According to r2SCAN+D3(BJ)-ATM, ordered GaTe0.125Se0.625S0.25 [Pm] has a calculated largest energy gap near the Fermi level of 1.425 eV and a calculated electronic gap between occupied and empty levels of 1.425 eV.
In experiments on undoped ZnSnSb2 (chalcopyrite, I-42d), the band gap is 0.4 eV. According to r²SCAN, Y_{Sn} in chalcopyrite-type zinc tin antimonide (25% Y substitution) has a calculated largest energy gap near the Fermi level of 0.233 eV and a calculated electronic gap between occupied and empty levels of 0.000 eV.
Experiment gives MgZn2O3 (alloy, P63mc) a band gap of 3.99 eV (film, optical transmission). According to DSH, Fe substituting for Zn (site 3 of 4) in MgZn2O3 [Amm2] (1 in 8) (remark: doubtful) has a calculated largest energy gap near the Fermi level of 2.222 eV and a calculated electronic gap between occupied and empty levels of 2.222 eV.
At the HSE06 level, a neutral Re-on-S antisite (site 4 of 4) in W2VReS8 [Imm2] (24-atom cell) (remark: doubtful) shows a calculated largest energy gap near the Fermi level of 0.891 eV, a calculated electronic gap between occupied and empty levels of 0.891 eV, a total magnetization of the cell of 3 Bohr magnetons and a maximum local spin moment of 3.248 Bohr magnetons.
Measurements on undoped GaSe (P63/mmc) find a band gap of 2.0 eV. At the HSE06+D3(BJ) level, Ti_{Ga} in 2H beta-gallium(II) selenide (site fraction 1/16) (remark: doubtful) shows a calculated largest energy gap near the Fermi level of 0.779 eV.
At the HSE06 level, Ba2 Lu2 O5 [P4/mmm] shows a calculated largest energy gap near the Fermi level of 3.454 eV and a calculated electronic gap between occupied and empty levels of 3.454 eV.
Experiment gives undoped PtS (tetragonal, B17, P42/mmc) an optical gap of 0.8 eV (polycrystal). At the HSE06 level, Co_{Pt} (site 3 of 3) in platinum monosulfide (PtS) [P42/m] (6.25% Co substitution) shows a calculated largest energy gap near the Fermi level of 1.161 eV, a calculated electronic gap between occupied and empty levels of 1.161 eV, a total magnetization of the cell of 1 Bohr magnetons and a maximum local spin moment of 1.101 Bohr magnetons.
At the sX-LDA level, Ag_{Bi} in Bi2 Ge3 O9 [P63/m] (site fraction 1/4) shows a calculated largest energy gap near the Fermi level of 2.479 eV, a calculated electronic gap between occupied and empty levels of 1.711 eV, a total magnetization of the cell of 2 Bohr magnetons and a maximum local spin moment of 0.511 Bohr magnetons.
In experiments on undoped ZnS (zincblende, F-43m), the band gap is 3.54 eV (300 K, direct). According to ωB97X, Be substituting for Zn (site 5 of 8) in ZnS [P3m1] (1 in 24) has a calculated largest energy gap near the Fermi level of 8.121 eV and a calculated electronic gap between occupied and empty levels of 8.121 eV.
According to LDA, S substituting for O in PNO [Cc] (1 in 12) has a calculated largest energy gap near the Fermi level of 4.514 eV and a calculated electronic gap between occupied and empty levels of 4.514 eV.
At the HSE06 level, Cd_{In} (site 2 of 5) in Al1 In5 P1 Sb5 [P1] (site fraction 1/20) shows a calculated largest energy gap near the Fermi level of 0.481 eV and a calculated electronic gap between occupied and empty levels of 0.000 eV.
According to HSE06, Au1 C12 Mg7 [P1] (mid pair) has a calculated largest energy gap near the Fermi level of 0.928 eV and a calculated electronic gap between occupied and empty levels of 0.928 eV.